LaThN$_2$I in P2$_1$/m, at 2 GPa
functional: rSCAN
calculated bandgap energy: 2.42 eV

Rh$_2$ZnIn in P4/mmm, +2% biaxial strain in the (110) plane
functional: DFT (LDA)
calculated bandgap energy: 0.00 eV

Cu2CdPbS2Se2 in Fmm2
functional: DFT-r2SCAN
remark: without LO-TO splitting
highest optical phonon frequency at Γ: 273 cm-1

TiRh$_3$ in Pm-3m, +3% uniaxial strain along [001]
functional: rSCAN
mean atomic volume: 14.1 Å³/atom
measured: unstrained TiRh3 (Pm-3m): volume 13.96 Å³/atom (diffraction)

ZnYAl4 in Immm
functional: DFT-PBEsol
calculated bandgap energy: 0.00 eV

Pr$_2$AlNiO$_6$ in R-3
functional: DFT-PBEsol
net magnetization: 0.50 μ_B/atom

NaLuTe$_2$ in R-3m
functional: WC
reciprocal of the direction-averaged inverse hole effective mass: 0.288 m_0

SrZrN$_2$ in R-3m, +3.6% biaxial strain in the (0001) plane, other dimensions held
functional: r2SCAN0
calculated direct gap E$_g$,dir: 2.682 eV

Ba$_2$AlAu in Amm2, on the lattice of Ba2MgAu
functional: DFT-r2SCAN
average nearest-neighbor distance: 3.021 angstrom
⟨d⟩ from the Al site to its 2 NNs: 2.641 angstrom

CdHg2S2Se in R3m
functional: DFT-HSE06
calculated direct gap E$_g$,dir: 0.632 eV
reciprocal of the direction-averaged inverse hole effective mass: 0.178 m_0

BaMgAu2 in R-3m
functional: AM05
DOS near E$_F$ (about ±0.2 eV): 0.468 states/eV per atom
Fermi velocity averaged over the Fermi surface: 6.344 10⁵ m/s
Hill-averaged shear modulus G$_H$: 26.25 GPa
VRH Young's modulus: 66.94 GPa
C$_{11}$: 101.1 GPa
C$_{12}$: 40.84 GPa

HfPt$_2$S$_3$Se$_3$ in P3m1
functional: rVV10
bulk modulus B: 47 GPa

Sr$_2$SeI$_2$ in P-3m1
functional: PET-OMAD-S+D3(BJ) (machine-learned potential)
mean atomic volume: 35.2 Å³/atom

Rh$_4$GaAl$_3$ in P4/mmm
functional: DFT-HSE06
calculated bandgap energy: 0.00 eV

MgZn$_2$S$_3$ in P3m1
functional: DFT-HSE06
calculated direct gap E$_g$,dir: 3.564 eV

CsCdAs in C2/m, on the lattice of CsZnAs
functional: ωB97X
calculated bandgap energy: 4.74 eV